## GaInHgS4 (space group I-4)
r²SCAN results
volume: 24.2 Å^3/atom

## CoMoP (space group Pnma)
r²SCAN results
volume: 11.9 Å^3/atom

## PtCs5Te (space group R3m)
rev-vdW-DF2 results
volume: 57.4 Å^3/atom

## Bi2CsF7 (space group Cmmm)
r²SCAN results
volume: 19.6 Å^3/atom

## Cd3HgLi8Cl16 (space group Pm)
r2SCAN+rVV10 results
volume: 20.4 Å^3/atom

## BaYS2 (space group R-3m)
r²SCAN results
volume: 26.1 Å^3/atom

## SnCdSrS4 (space group I-4)
r2SCAN+rVV10 results
volume: 25.7 Å^3/atom

## ZnYCsTe3 (space group Cmcm)
r2SCAN+rVV10 results
volume: 35.6 Å^3/atom
experiment: volume 35.46 Å³/atom (153 K, diffraction)

## Ti2ZnCs2O6 (space group C2221)
r²SCAN results
volume: 18.6 Å^3/atom

## Ba2Pt (space group R-3m)
r2SCAN+rVV10 results
volume: 44.4 Å^3/atom

## ThMg2 (space group Fd-3m)
r²SCAN results
volume: 26.1 Å^3/atom
experiment: volume 26.23 Å³/atom (diffraction)

## InBeF5 (space group Pnma)
r2SCAN+rVV10 results
volume: 13.0 Å^3/atom

## SnIrLa (space group P-62m)
r²SCAN results
volume: 23.1 Å^3/atom

## Pb3Cl2F4 (space group I4/mmm)
DFT-LDA results
volume: 18.1 Å^3/atom

## Cu4Cs3Se4 (space group C2/m)
GGA-PBE results
volume: 29.1 Å^3/atom

## PtPdMg (space group Cmmm)
r²SCAN results
volume: 15.4 Å^3/atom

## Al2AcLaO6 (space group Fm-3m)
r²SCAN results
volume: 11.2 Å^3/atom

## Sn2AgPtLa (space group P4/nmm)
r²SCAN results
volume: 23.6 Å^3/atom

## Ni2ScSi2 (space group I4/mmm)
r²SCAN results
volume: 13.7 Å^3/atom

## Ac3Sr (space group Pm-3m)
GGA-PBE results
volume: 46.5 Å^3/atom

## TbNaCl4 (space group P-1)
r2SCAN+rVV10 results
volume: 24.5 Å^3/atom

## IrThCa (space group F-43m)
r2SCAN+rVV10 results
volume: 27.0 Å^3/atom

## alpha-lithium aluminate (space group R-3m)
r²SCAN results
volume: 8.0 Å^3/atom
experiment: LiAlO2 (P41212): volume 10.52 Å³/atom (diffraction)

## Sc4O4SeS (space group P2/m)
r2SCAN+rVV10 results
volume: 13.8 Å^3/atom